Simulation summary

crystal	symmetry	system	functional	remark	result	lab value
pyrite-type PtP2	Pa-3	(001) surface, 5.7 Å film	HSE06 hybrid DFT	-	electron affinity 4.78 eV	-
W2Mo2SeS3Te4	-	sheet	r2SCAN meta-GGA	-	hole mass (harmonic mean over directions) 4.835 m_e; energy of mixing from WMoS2Te2 and WMoSe2Te2 as such sheets -1.816 meV/atom	-
MnO	-	(001) thin film, ~11 Å thick, outermost Mn replaced by Cu	DFT (PBE)	-	work function 4.47 eV	-
fcc Au	-	-	DFT (PBEsol)	-	density of states within about 0.4 eV of the Fermi level 0.305 states/eV per atom; shear modulus (Hill average) 24.06 GPa; Young's modulus (Hill average) 69.02 GPa; elastic constant C11 193.4 GPa; elastic constant C12 166.0 GPa; elastic constant C44 35.07 GPa	shear modulus 28.5 GPa (polycrystal, hard-drawn), Young's modulus 80 GPa, C11 192.3 GPa (single crystal, 300 K, adiabatic), C12 162 GPa (cubic, single crystal, 298 K, adiabatic), C44 42 GPa (fcc, 298 K)
trigonal HfSnPtSe$_6$	P3m1	neutral antisite Hf on the Pt sublattice, pure-element reservoirs, 36-atom supercell	DFT (PBE)	doubtful: it includes the strain energy of another functional's geometry	formation energy -1.81 eV	-
hexagonal CaIn$_2$	P6$_3$/mmc	-	DFT (PBEsol)	-	density of states within about 0.4 eV of the Fermi level 0.187 states/eV per atom	-
monoclinic HfTiSi$_4$	P2/c	-	DFT (PBE)	-	density of states within about 0.4 eV of the Fermi level 0.338 states/eV per atom	-
Na$_3$PS$_4$	-	(001) thin film, around 14 Å in thickness, indices relative to the ordered structure's axes	r2SCAN meta-GGA	-	electron affinity 3.15 eV	-
TiSiC2	R3m	Sc substituting for Ti, under -1% of biaxial strain in the (0001) plane (on the ordered crystal's own axes), 1 in 16	MACE-MPA-0 (machine-learned potential)	-	substitution energy 0.41 eV	-
willemite-II Si3N4	I-43d	C substituting for N, 1 in 16	DFT (PBEsol)	-	substitution energy 3.42 eV	-
orthorhombic TiMo	Cmmm	(010) facet, film 4.7 angstroms in thickness	r2SCAN+SOC	-	surface energy 2.42 J/m²	-
Cd2HgSeTe2	P3m1	neutral Hg-on-Se antisite, 24-atom cell, from the pure elements	PW91	doubtful: it includes the strain energy of another functional's geometry	formation energy 2.95 eV	-
rhombohedral SrCaBr$_4$	R$\bar{3}$m	(11$\bar{2}$0) facet, film 5.2 angstroms in thickness	DFT (PBE)	-	calculated smallest direct gap 3.925 eV	-
2H-TaS2	P63/mmc	sheet, 4 layers	DFT-LDA	-	work function 6.21 eV	TaS2 (P63/mmc): work function 5.6 eV
HfZrO$_4$	-	(010) thin film, thickness: approx. 10 Å, indexing: ordered cell, substitution: S for outermost O	DFT-LDA	-	electron affinity 4.90 eV	-
orthorhombic TiW	Cmmm	Hf substituting for Ti, 1-in-16 replacement	MACE-MPA-0 (machine-learned potential)	-	substitution energy 0.48 eV	-